Calculated properties

orthorhombic Y3In5 in Cmcm; r2SCAN+rVV10; E_form -0.6 eV atom⁻¹
tetragonal BaMg6Hg2 in P4/mmm; r²SCAN; E_form -0.2 eV atom⁻¹
hexagonal CsMgCl3 in P63/mmc; r2SCAN+rVV10; E_form -2.4 eV atom⁻¹
rhombohedral LiSnCl3 in R3c; r2SCAN+rVV10; E_form -1.6 eV atom⁻¹
Bi24InGa7O48 in Cm; r2SCANh; E_form -1.4 eV atom⁻¹
trigonal Mg2CdO3 in P-3m1; r²SCAN; E_form -2.3 eV atom⁻¹
orthorhombic Al2GeTe in Pna21; HSE; E_form -0.3 eV atom⁻¹
tetragonal SrPd4Si2 in P42/mnm; r²SCAN; E_form -0.7 eV atom⁻¹
GeSiS4 in I-4; SCAN; E_form -0.6 eV atom⁻¹
tetragonal La15Ni20HP20O10 in I4, spin polarisation off; r²SCAN; E_form -1.7 eV atom⁻¹
orthorhombic MgCdSe2 in Pna21; r2SCAN+rVV10; E_form -1.1 eV atom⁻¹
monoclinic Nd2Nb3Si4 in P21/c; r²SCAN; E_form -0.8 eV atom⁻¹
hexagonal Hf5ZrN6 in P63/mcm; r²SCAN; E_form -1.9 eV atom⁻¹
MAX-phase Zr2InN; r²SCAN; E_form -1.2 eV atom⁻¹
triclinic Ga10Ge2O19 in P1; r²SCAN; E_form -2.0 eV atom⁻¹
monoclinic NiOsSb4 in P21/c; r²SCAN; E_form -0.1 eV atom⁻¹
tetragonal Ag3Cd in I4/mmm; r2SCAN+rVV10; E_form -0.1 eV atom⁻¹
tetragonal Al2SeO6 in P42/mnm; r²SCAN; E_form -2.1 eV atom⁻¹
orthorhombic Zr40Si10N21 in Amm2, spin polarisation off; r²SCAN; E_form -1.4 eV atom⁻¹
tetragonal AgAlSnSe4 in I-4; r²SCAN; E_form -0.6 eV atom⁻¹
orthorhombic Zr2Se in Pnma; r²SCAN; E_form -1.0 eV atom⁻¹
monoclinic Bi24IrTe23Se24 in Cm; r2SCAN+rVV10; E_form -0.2 eV atom⁻¹
tetragonal CaMgTi2O6 in P42mc; r²SCAN; E_form -3.3 eV atom⁻¹
orthorhombic BaPbGeO4 in P212121; HSE; E_form -2.0 eV atom⁻¹
tetragonal Ag2AlBO4 in I-4; HSE; E_form -1.8 eV atom⁻¹
tetragonal Pt2CuZn in P4/mmm; r²SCAN; E_form -0.4 eV atom⁻¹
rhombohedral PtS in R-3m; vdW-DF-cx; E_form -0.3 eV atom⁻¹; vs experiment: PtS (cooperite, P42/mmc): formation enthalpy -81.6 kJ/mol
orthorhombic TaMoB2 in Amm2; r²SCAN; E_form -0.7 eV atom⁻¹
B1 NbC; r²SCAN; E_form -0.6 eV atom⁻¹; vs experiment: formation enthalpy -141 kJ/mol
rhombohedral TlZn3GaO6 in R3m; r²SCAN; E_form -1.5 eV atom⁻¹
orthorhombic Pr3BiO4Br4 in Pmm2; r²SCAN; E_form -2.7 eV atom⁻¹
Tl2Cd5Se8 in I-4m2; r2SCAN+rVV10; E_form -0.6 eV atom⁻¹